Task: estimate the HSE06 result for monoclinic CeCl2F6 [C2, #5].
Answer: theoretical band gap 2.32 eV

Q: What does HSE06 give for monoclinic RbSnBrF$_{2}$ [P2$_{1}$/m]?
A: The theoretical band gap is 3.91 eV.

Task: estimate the HSE06 result for cubic ZrRhSb [F$\bar{4}$3m].
Answer: theoretical band gap 1.55 eV

Task: estimate the r²SCAN+D4 result for tetragonal (NF$_{4}$)(BrF$_{4}$) [I$\bar{4}$].
Answer: theoretical band gap 2.64 eV

Q: What does evGW0 give for triclinic HgGaF$_{4}$ [P$\bar{1}$]?
A: The theoretical band gap is 6.09 eV.

Q: What does r2SCAN give for cubic LuPd$_{2}$Zn [Fm$\bar{3}$m]?
A: The theoretical band gap is 0.00 eV.

Task: estimate the GW (G0W0 from r²SCAN) result for LiAsP2O7 [P21] (start: r²SCAN).
Answer: theoretical band gap 7.90 eV

Task: estimate the HSE06 result for Ba2YTaO6 [Fm-3m].
Answer: theoretical band gap 5.00 eV
Experiment gives Ba2YTaO6 (Fm-3m) a band gap of 4.6 eV (powder, diffuse reflectance).

Q: What does HSE06 give for NaNbO2 [P63/mmc]?
A: The theoretical band gap is 2.29 eV.

Task: estimate the HSE06+D3 result for triclinic PdSBr$_{2}$ [P$\bar{1}$].
Answer: theoretical band gap 2.24 eV

Task: estimate the HSE06 result for triclinic SnWO$_{3}$F$_{2}$ [P1].
Answer: theoretical band gap 2.25 eV

Q: What does r2SCAN give for cubic Sn$_{4}$AsSe$_{3}$ [Pm$\bar{3}$m]?
A: The theoretical band gap is 0.00 eV.

Q: What does r²SCAN+rVV10 give for monoclinic BiSbO$_{3}$ [P2$_{1}$/c]?
A: The theoretical band gap is 2.73 eV.

Task: estimate the r2SCAN result for triclinic Mg$_{5}$ScAl$_{7}$Si$_{5}$N$_{18}$ [P1].
Answer: theoretical band gap 3.75 eV

Task: estimate the HSE06 result for tetragonal NaMgSb [P4/nmm].
Answer: theoretical band gap 1.55 eV

Task: estimate the HSE06 result for cubic Ca$_{3}$Y$_{2}$Ti$_{3}$O$_{12}$ [Ia$\bar{3}$d].
Answer: theoretical band gap 5.67 eV

Q: What does G0W0 with spin-orbit coupling give for orthorhombic RbAuTe [Pmma]?
A: The theoretical band gap is 1.83 eV.

Q: What does r2SCAN give for cubic Dy$_{3}$InN [Pm$\bar{3}$m] (remark: 4f levels left out)?
A: The theoretical band gap is 0.00 eV.

Q: What does HSE06 give for hexagonal Li$_{7}$N$_{2}$H [P$\bar{6}$m2]?
A: The theoretical band gap is 2.30 eV.

Task: estimate the r2SCAN result for hexagonal TlSbTe$_{2}$ [P6$_{3}$/mmc].
Answer: theoretical band gap 0.00 eV

Q: What does r2SCAN give for tetragonal MgZn$_{12}$ [I4/mmm]?
A: The theoretical band gap is 0.00 eV.

Q: What does HSE06 give for monoclinic PbBrCl$_{3}$ [P2$_{1}$/m]?
A: The theoretical band gap is 2.93 eV.

Q: What does r²SCAN+rVV10 give for rhombohedral CdGaI$_{3}$ [R$\bar{3}$]?
A: The theoretical band gap is 1.80 eV.

Q: What does HSE06 give for rhombohedral Li$_{2}$Mg$_{3}$Si$_{2}$ [R3m]?
A: The theoretical band gap is 0.38 eV.